Simulation summary

Crystal & Space group & Case & measured & Theory & Theoretical bandgap energy [eV] \\
\hline
MgZnF4 & I41md & - & - & GW (G₀W₀@PBEsol) & 8.72 \\
zinc-blende Sn$_{0.5}$Ge$_{0.5}$ & - & (110) face, film thickness: 4.3 Å, termination: H & - & r²SCAN & 1.82 \\
Bi2Sb2SeTe5 & Pm & sheet, 1 layer & - & HSE06 & 1.12 \\
Hf$_2$TiS$_6$ & C2/m, monoclinic & two-dimensional crystal, 2-layer & - & HSE06 & 1.40 \\
SrPbTi$_2$O$_6$ & P4/mmm, tetragonal & - & Pb0.5Sr0.5TiO3 (alloy): optical gap = 3.55 eV (film) & rVV10 & 1.86 \\
SrCl$_2$ & Pnnm, orthorhombic & - & SrCl2 (Fm-3m): band gap = 7.5 eV (Cl K and L2) & HSE06@PBE & 6.64 \\
AlHfN2F & P-6m2 & - & - & PBE & 1.93 \\
zinc-blende ZnS & - & (110) face, 9.5 Å thick & bulk ZnS (zincblende, F-43m): band gap = 3.54 eV (300 K, direct) & HSE06@PBE & 3.62 \\